First-principles data

rhombohedral LiOsO3 (lithium osmate) (R-3c) | AM05 | calculated band gap: 0.00 eV
bcc tantalum metal | DFT (LDA) | calculated band gap: 0.00 eV [lab value: band gap = 0 eV (a metal, no gap)]
orthorhombic LaAu (Cmcm), (010) surface plane, 17.0 Å thick film | DFT (PBE) | calculated band gap: 0.00 eV
Mg2Si (Fm-3m), (110) surface, 11.2 Å film | hybrid DFT (HSE06) | calculated band gap: 0.80 eV [lab value: bulk Mg2Si (Fm-3m): band gap = 0.77 eV (extrapolated to 0 K)]